First-principles data

* Sr₂HfPtO₆ (Fm-3m, No. 225), at 5 GPa: DFT (PBEsol) volume 12.6 Å³ per atom
* monoclinic LaTaO₄: optB88-vdW (remark: doubtful: it includes the strain energy of another functional's geometry) energy relative to the Pbca structure -23.72 meV/atom
* Ca2NiN2 (C2/m), -0.5% uniaxial strain along [010]: r²SCAN+rVV10 volume 14.8 Å³ per atom [experiment: unstrained Ca2NiN2 (I4/mmm): volume = 15.56 Å³/atom (297 K, diffraction)]
* HfTiCoIn (P4mm), +1% uniaxial strain along [110]: SevenNet-l3i5 (machine-learned potential) volume 17.7 Å³ per atom
* GeCl₃F₃Si (C2/m, No. 12), at 2 GPa: HSE06+D3 volume 21.0 Å³ per atom
* Zn₃V₂O₈ (R-3m, No. 166): HSE06 hybrid DFT calculated smallest direct gap 4.643 eV [experiment: Zn3V2O8 (Cmce): band gap = 2.96 eV (powder, UV-vis absorption edge with integrating sphere)]
* BaAs (P6₃/mmc, No. 194): SCAN density of states within about 0.2 eV of the Fermi level 0.574 states/eV per atom, mean Fermi velocity 3.426 10⁵ m/s
* ScInO3 (Pmn21), on the lattice of YScO3: evGW@r²SCAN calculated smallest direct gap 3.694 eV
* T′-La2CuO4 (I4/mmm), +3.6% shear strain between [100] and [001]: DFT (PBEsol) (remark: doubtful) shear stress 1.723 GPa
* Tl₄CdHgSi₂Te₈ (P-42m, No. 111): DFT (PBEsol) onset of strong absorption (10 per μm) 1.379 eV, reflectance at 589 nm 43.85 %, refractive index at 589 nm 4.493, refractive index at 193 nm 1.042, extinction coefficient at 193 nm 2.229
* Ti₂Mo₂C₃N (R-3m, No. 166), on the lattice of Ti2Cr2C3N: AM05 calculated band gap 0.00 eV
* CaSn₂Bi₂ (R-3m, No. 166), -2% biaxial strain in the (10-10) plane: PET-OMAD-S (machine-learned potential) volume 30.8 Å³ per atom